Computed values

formula & space group & case & experimental value & method & remark & result \\
\hline
magnesium zinc oxide (MgZn$_{3}$O$_{4}$) & Pmm2 & $\mathrm{N_{O}}$ center (next to 2 Mg and 2 Zn), with 25% nitrogen & - & GGA-PBE & doubtful: the moment doesn't fit the electron count, so bands are partly filled on this k-mesh & total spin moment m$_{s}$ of the cell 0.772 μB; maximum site-projected spin moment 0.488 μB \\
TaNS & P4/nmm & - & - & r²SCAN & - & calculated band-gap energy 0.42 eV \\
(110)-oriented B1 YN surface & - & 3.5 Å slab & - & GGA-PBEsol & - & VBM depth below vacuum 2.78 eV \\
scandium indium nitride (ScInN$_{2}$) & P$\bar{4}$m2 & - & - & DFT-LDA & - & ΔE$_{mix}$ vs. F$\bar{4}$3m ScN and F$\bar{4}$3m InN 1.858 meV/atom \\
W$_{2}$S$_{3}$Te & Pmn2$_{1}$ & two-dimensional (2D) nanosheet, 1 layer thick & - & PBE+D3(BJ) & doubtful & VBM depth below vacuum 4.82 eV \\
Sn5ZnO6 & Pmm2 & sheet, 1 layer & - & PBE+D3(BJ) & - & calculated min. direct gap 2.614 eV \\
Sn3S5Se & Cm & sheet, 2 layers & - & HSE06@PBE & doubtful & VBM depth below vacuum 6.69 eV \\
CuInSSe & R3m & neutral Cu interstitial, 28-atom cell, from the pure elements & - & BLYP & doubtful: it includes the strain energy of another functional's geometry & E$_{f}$ 1.59 eV \\
Ag & - & (111)-oriented slab, approximately 12 Å thick, with Al on the outermost Ag sites & - & PW91 & - & density of states within about 0.2 eV of the Fermi energy 0.338 states/eV per atom \\
TiSiC2 & P3m1 & Nb substituting for Ti (site 3 of 3), 1 in 9 & - & r²SCAN & - & total spin moment m$_{s}$ of the cell 1 μB; maximum site-projected spin moment 0.137 μB \\
CsRbO$_{6}$Cl$_{2}$ & R3m & - & - & GGA-PBE & - & V/N 21.0 Å^3/atom \\
Fe3Si & Fm-3m & (110) surface, 7.9 Å film & - & GGA-PBE & - & work function 4.78 eV \\
GaTeCl & Pnnm & two-dimensional (2D) nanosheet, 2 ML & - & PBE+D3(BJ) & - & VBM depth below vacuum 6.53 eV \\
CdZnSSe & R3m & (11-20) surface, 6.0 Å film & - & r²SCAN & - & average nearest-neighbor distance 2.412 angstrom; height difference between the highest and lowest nuclei in the film 4.782 angstrom; shortest nearest-neighbor distance 2.259 angstrom \\
Ni$_{3}$Sn$_{4}$ intermetallic & C2/m & (001)-oriented surface, 10.0 Å slab & - & DFT-LDA & - & work function 4.33 eV \\
(11$\bar{2}$0)-oriented Al$_{4}$P$_{2}$AsSb surface & R3m & 8.1 Å slab & - & DFT-LDA & - & calculated band-gap energy 0.92 eV \\
gallium aluminum oxide (GaAlO$_{3}$) & R$\bar{3}$ & - & GaAlO3 (alloy, R-3c): band gap = 6.45 eV (film, XPS energy-loss onset) & HSE06@PBE & - & calculated min. direct gap 5.554 eV \\
In$_{8}$SbPAs$_{6}$ & Cm & - & - & HSE06+D3(BJ) & - & calculated band-gap energy 0.33 eV \\
Pt$_{2}$SSe$_{2}$Te & P3m1 & $\mathrm{Br_{S}}$ center, sublattice concentration 1/4 & - & DFT-LDA & - & density of states within about 0.4 eV of the Fermi energy 0.334 states/eV per atom \\
HfO2 & P42/nmc & neutral O vacancy, 24-atom cell, O-rich & - & DFT-LDA & - & E$_{f}$ 6.81 eV \\
1T-TiSe2 & P-3m1 & sheet, 4 layers & - & DFT-LDA & - & density of states within about 0.2 eV of the Fermi energy 0.326 states/eV per atom \\
tetragonal BaTiO3 & P4mm & - & band gap = 3.2 eV (undoped) & GGA-PBEsol & - & calculated maximum bandgap in the neighbourhood of the Fermi energy 1.819 eV; calculated E$_{LUMO}$ − E$_{HOMO}$ 1.819 eV \\
Mn & Fm$\bar{3}$m & $\mathrm{C_{i}}^{×}$ center, 27-atom simulation cell & - & DFT-LDA & doubtful & density of states within about 0.4 eV of the Fermi energy 1.396 states/eV per atom \\
cubic SrTiO$_{3}$ & - & $\mathrm{Fe_{Ti}}$ center, sublattice concentration 1/8 & - & GGA-PBE & - & energy of substitution 6.17 eV \\
MoSSe & P$\bar{6}$m2 & $\mathrm{Te_{S}}$ center, sublattice concentration 1/8 & MoSSe (P3m1): optical gap = 1.78 eV (film, 1 layer, 0 K, photoluminescence of the neutral exciton) & PBE0@PBE & - & calculated maximum bandgap in the neighbourhood of the Fermi energy 1.778 eV; calculated E$_{LUMO}$ − E$_{HOMO}$ 1.778 eV \\
Ba$_{4}$HgCdSn$_{2}$ intermetallic & R$\bar{3}$m & (10$\bar{1}$0)-oriented surface, 3.5 Å slab & - & r²SCAN+rVV10 & - & γ$_{surf}$ 0.61 J m⁻² \\
(11$\bar{2}$0)-oriented C$_{2}$Si surface & P3m1 & 5.9 Å slab & - & HSE03 & - & electron affinity (EA) 4.56 eV \\
nickel oxide (NiO$_{2}$) & - & $\mathrm{V_{Ni}}^{×}$ center in a sheet, supercell of 36 atoms at an in-plane biaxial strain of -1.5% & - & HSE & - & VBM depth below vacuum 8.03 eV \\
Mg$_{2}$LaNi intermetallic & Cmcm & (001)-oriented surface, 12.4 Å slab & - & GGA-PBEsol & - & calculated band-gap energy 0.00 eV \\
luzonite-type InGa$_{3}$N$_{4}$ & - & - & - & r²SCAN & - & transverse sound velocity v$_{t}$ of the polycrystalline aggregate 3.796 km/s; Debye characteristic temperature from elastic data 544.8 K \\
NiCu4 & C2/m & - & - & EAM (force field) & - & V/N 11.7 Å^3/atom \\
3R-MoS$_{2}$ & R3m & two-dimensional (2D) nanosheet, 1 layer thick & - & DFT-LDA & - & average electron effective mass 0.46 m_e \\